Compound, Space group, System, measured, Functional, Remark, Highest Γ-point phonon frequency [cm^-1]
bismuth(III) phosphate (BiPO4), Cmcm, -, BiPO4 (P21/c): highest zone-centre phonon 1076 cm⁻¹ (FTIR of powder), DFT (PBEsol), without LO-TO splitting, 1027
CuLi4NBrCl, Imm2, under biaxial strain of -1% in the (010) plane, -, DFT (r2SCAN), without LO-TO splitting, 806
Cd5ZnSSe5, R3, -0.5% biaxial strain in the (0001) plane, -, hybrid DFT (HSE06), without LO-TO splitting, 270
Y-La-Ga compound YLa2Ga3, P4/mmm, -, -, DFT (PBEsol), without LO-TO splitting, 157
Cl3F, Cmc2_1, -, -, rVV10, without LO-TO splitting, 498
Ti-Sn compound Ti3Sn, Pm-3m, under uniaxial strain of -0.5% in the [111] direction, -, vdW-DF-cx, without LO-TO splitting, 248
Ni-Au compound NiAu3, P4/mmm, -, -, hybrid DFT (HSE06), without LO-TO splitting, 209
ordered Ga0.2Al0.8P0.2As0.8, Imm2, at a pressure of 6 GPa, -, PET-OMAD-S (machine-learned potential), without LO-TO splitting, 462